[DD-RSH-CAM] ZnMoO4 in C2/m: computed widest gap near the Fermi level = 6.873 eV, computed gap between filled and empty levels = 6.873 eV [observed: ZnMoO4 (P2/c): optical gap = 3.17 eV (at an unstated temperature, by optical absorption, on a powder of microcrystals)]
[MACE-MPA-0 (machine-learned potential)] monoclinic O₇Ti₆ in C2/m, monoclinic, N_{O} defect (site 3 of 4), 1 in 14: substitution energy = 2.62 eV
[HSE06] rhombohedral AsBa₂GaPt₆ in R3̄m, rhombohedral, (112̄0) surface, 6.7 Å film: computed band gap = 0.00 eV
[r2SCAN] triclinic N₆Ti₄VZr in P1, triclinic, neutral Vac_{Ti} defect (site 4 of 4), 36-atom cell, from the pure elements: defect formation energy = 2.43 eV
[HSE06] LaScO3 in P-6m2, (11-20) surface, 8.9 Å film: electron affinity = 3.89 eV
[r2SCAN+D3(BJ)] rhombohedral GaRhSr₂ in R3m, rhombohedral, (112̄0) surface, 10.7 Å film: density of states within about 0.2 eV of the Fermi level = 0.686 states/eV per atom
[v2-sregTM] rhombohedral silver indium selenide in R3̄m, rhombohedral, Bi_{Se} defect, 1 in 26: density of states within about 0.4 eV of the Fermi level = 0.283 states/eV per atom
[r2SCAN] tetragonal Mn₃Ni₂ in P4/mmm, tetragonal, (101) surface, 10.8 Å film: density of states within about 0.2 eV of the Fermi level = 0.472 states/eV per atom, spin polarisation near the Fermi level = -31.56 %, largest spin moment on one atom = 4.235 μB
[r2SCAN] Y3PtAl3Ge2 in P-62m, (10-10) surface, 18.0 Å film: surface energy = 1.06 J/m²
[PBEsol] triclinic Cu₂LaNi in P1̄, triclinic, (001) surface, 6.0 Å film: work function = 4.31 eV
[PBEsol] BaMnAs2O8 in C2/m, (100) surface, 4.0 Å film (remark: not the ground state): net moment = 0.08 μB per atom
[HSEsol] CoGe2 in I4/mcm, (101) surface, 9.4 Å film (remark: doubtful: it includes the strain energy of another functional's geometry): surface energy = 1.25 J/m²